Simulation summary

ThO2 (Fm-3m) by BLYP => isotropic shear modulus 82.2 GPa, aggregate Young's modulus 213 GPa, Poisson's ratio (polycrystalline average) 0.298, elastic stiffness coefficient c11 336 GPa, elastic stiffness coefficient c12 95.7 GPa, elastic stiffness coefficient c13 95.7 GPa [measured: shear modulus 100.6 GPa (ceramic, pore-free), Young's modulus 261 GPa (polycrystal, 298 K, resonance), Poisson's ratio 0.297 (polycrystal, 298 K, resonance), C11 367 GPa (fluorite, single crystal), C12 106 GPa (fluorite, single crystal, 300 K, ultrasonic pulse-echo)]
hexagonal MgB2 by r²SCAN+D4 => ΔE_f -0.20 eV/atom [measured: formation enthalpy -51.5 kJ/mol (calorimetry)]
kyawthuite (BiSbO4) by B3LYP (remark: the highest of several in any direction) => ω_LO(Γ) 735 1/cm
Dy4GaSbS9 (No. 41) by r²SCAN0 (remark: 4f levels left out) => calculated band gap 4.09 eV [measured: band gap 2.58 eV (orthorhombic)]
strontianite (SrCO3) (Pnma) by BEEF-vdW, with its ensemble's spread => ΔE_f -2.33 eV/atom [measured: formation enthalpy -1220.1 kJ/mol (298 K)]
orthopyroxene MnGeO3 by PBE0 => calculated band gap 3.53 eV
KBaB5O9 (P21/c) by r²SCANh => ΔE_f -2.76 eV/atom
Ba(N3)2 (P21/m) by HSEsol => calculated minimum direct band gap 5.09 eV
Pb4FeSb6S14 (P21/c) by HSE06+D3 (remark: D3 may have made this false) => m_spin(Fe) 3.45 μB
HT-LiCoO2 by PBEsol => average volume per atom 7.9 Å^3/atom [measured: volume 8.04 Å³/atom (298 K, diffraction)]
TaPt3 (No. 11) by r²SCAN+D3 => average volume per atom 15.4 Å^3/atom [measured: volume 15.35 Å³/atom (diffraction)]
In6S7 (No. 11), at the r2SCAN geometry by an optimally tuned hybrid with spin-orbit coupling => calculated band gap 1.14 eV [measured: band gap 0.64 eV (single crystal, electrical conductivity and Hall coefficient against temperature)]
Tl3CuNb2Se12 (No. 14) by r²SCAN, corrected for spin-orbit coupling => ΔE_f -0.52 eV/atom
rock-salt ZrC (Fm-3m) by SCAN => average volume per atom 13.1 Å^3/atom [measured: volume 12.98 Å³/atom (298 K, diffraction)]
orthorhombic ZnAs, at the r2SCAN geometry by r²SCANh => calculated minimum direct band gap 1.49 eV
cubic CdIn2S4, at the r2SCAN geometry by G0W0 and the Wannier-Mott model, for the lowest exciton, which may be dark or indirect (remark: estimated for the indirect exciton, with the direct one at 2.45 eV, and with the binding by the Wannier–Mott model) => calculated E_g,opt 2.30 eV [measured: band gap 2.3 eV (spinel)]
La3Ni (No. 62) by r²SCANh => average volume per atom 31.3 Å^3/atom
Na3WO4Cl (No. 129), at the r2SCAN geometry by HSE06 => calculated band gap 6.26 eV
NbAu2 (No. 191) by BEEF-vdW, with its ensemble's spread => ΔE_f -0.06 eV/atom
chalcopyrite CdSiAs2 (I-42d) by revPBE+D3 => electronic dielectric constant 12.8 [measured: electronic permittivity 11.6 (in the basal plane)]
alabandite (MnS) by r²SCAN+D4 (remark: in its own antiferromagnetic order) => net magnetization 0.00 μB/atom
RbSb (No. 19) by r²SCAN+D3 => ΔE_f -0.57 eV/atom [measured: formation enthalpy -100 kJ/mol (298.15 K, National Bureau of Standards selected value)]
KAl3(SO4)2(OH)6 (R-3m) by HSE06 => calculated minimum direct band gap 8.20 eV
tetragonal AgGaS2 by revPBE => top Γ-point phonon frequency ν_max with the long-range dipole-dipole (LO-TO) correction 357 1/cm
zinc-blende AlAs (F-43m) by optB88-vdW (remark: without LO-TO splitting) => highest Γ-point phonon frequency 348 1/cm [measured: highest zone-centre phonon 363 cm⁻¹ (zinc blende, Raman)]
ErPdBi (No. 216) by LDA => average volume per atom 23.0 Å^3/atom
BeAl6O10 (P21/c) by RPBE => average volume per atom 9.1 Å^3/atom
ε-Cu3Sn (Cmcm) by r²SCAN+D3 => lattice parameter a 5.437 Å, b-axis lattice constant 47.376 Å, c-axis lattice parameter 4.253 Å [measured: a = 5.52, b = 47.79, c = 4.333 Å (293 K, diffraction, on the paper's own axes)]
Zn3In2S6 (P3m1) by r²SCANh => lattice parameter a 3.876 Å, c-axis lattice parameter 18.196 Å [measured: a = 3.87, c = 18.9 Å (X-ray diffraction)]
CsCl-type CsBr by rVV10 => elastic stiffness coefficient c33 33.4 GPa, elastic stiffness coefficient c44 10.2 GPa, elastic stiffness coefficient c66 10.2 GPa [measured: C44 7.5 GPa (CsCl structure, single crystal, 298 K, adiabatic, ultrasonic)]
filled skutterudite CeRu4P12 by revPBE+D3 => lattice parameter a 7.949 Å [measured: a = 8.042 Å (polycrystal, X-ray diffraction)]
α-CsCl (Pm-3m) by revPBE => ε(0) 16.2 [measured: static permittivity 7.2 (infrared reflectivity oscillator fit)]